First-principles data

compound & space group & theory & remark & formation energy [eV atom⁻¹] & expt. \\
\hline
Mg$_{2}$Si & P$\bar{6}$2m & DFT (LDA) & doubtful: it includes the strain energy of another functional's geometry & -0.03 & Mg2Si (Fm-3m): formation enthalpy = -67 kJ/mol \\
Mo$_{5}$WTiTa & P4$_{2}$/mmc & MS1 & doubtful: it includes the strain energy of another functional's geometry & -0.13 & - \\